DFT results

According to GFN1-xTB (tight binding), ordered In0.25Ga0.75N (space group Cm) has a Voigt–Reuss–Hill shear modulus of 43.46 GPa, a Hill Young's modulus EH of 112.6 GPa, an isotropic Poisson ratio (VRH) of 0.296, a hardness (Vickers, empirical estimate) of 6.562 GPa, an isotropic aggregate VP of 5.139 km/s and a polycrystalline shear wave velocity of 2.768 km/s.

At the PET-OMat-S (machine-learned potential) level, AuCuSb2 (space group P-3m1) shows a Voigt–Reuss–Hill shear modulus of 18.45 GPa, a Hill Young's modulus EH of 51.27 GPa, an elastic constant C11 of 101.8 GPa, an elastic constant C12 of 69.82 GPa, an elastic constant C13 of 56.73 GPa and an elastic constant C33 of 125.9 GPa.

At the rVV10 level, WMoTe4 (space group P-6m2) shows a Voigt–Reuss–Hill shear modulus of 27.04 GPa, a Hill Young's modulus EH of 66.28 GPa, an elastic constant C11 of 116.0 GPa, an elastic constant C12 of 28.56 GPa and an elastic constant C13 of 14.14 GPa.

According to MEAM (force field), MnFeNi (space group Imm2) has a Voigt–Reuss–Hill shear modulus of 54.95 GPa, a Hill Young's modulus EH of 148.2 GPa, an isotropic Poisson ratio (VRH) of 0.349, an isotropic aggregate VP of 5.454 km/s, a polycrystalline shear wave velocity of 2.626 km/s and a Debye temperature from elastic constants of 386.4 K. Measurements on MnFeNi (alloy, Fm-3m) find a shear modulus of 76.1 GPa (293 K).